First-principles data

At the DFT-PBE level, the (11-20) surface of CdZnO2 [R3m] (6.9 Å film) shows an ionization energy of 5.73 eV.
According to rev-vdW-DF2, a 2D slab of alpha-germanium(II) selenide (1 layer) has an ionization energy of 4.68 eV. In experiments on GeSe (orthorhombic layered, Pnma), the ionisation energy is 5.48 eV (XPS).
According to HSEsol, the (100) surface of ZrTiO4 [I-4m2] (7.8 Å film) has an ionization energy of 7.93 eV.
At the DFT-r2SCAN level, a (010) slab of hafnium titanate [Pc] (9.9 Å film) shows an ionization energy of 7.61 eV.
At the DFT-PBE level, a (001) slab of β-GaAlO<sub>3</sub> (22.2 Å film) shows an ionization energy of 6.63 eV.
At the PBE+D3(BJ) level, a 2D slab of Ga<sub>2</sub>SeS [P3m1] (3 layers) (remark: doubtful) shows an ionization energy of 5.16 eV.
At the revPBE+D3(BJ) level, a 2D slab of alpha-anhydrous magnesium chloride (2 layers) shows an ionization energy of 8.13 eV.
According to WC, a 2D slab of Bi<sub>2</sub>Se<sub>2</sub>Te has an ionization energy of 6.08 eV.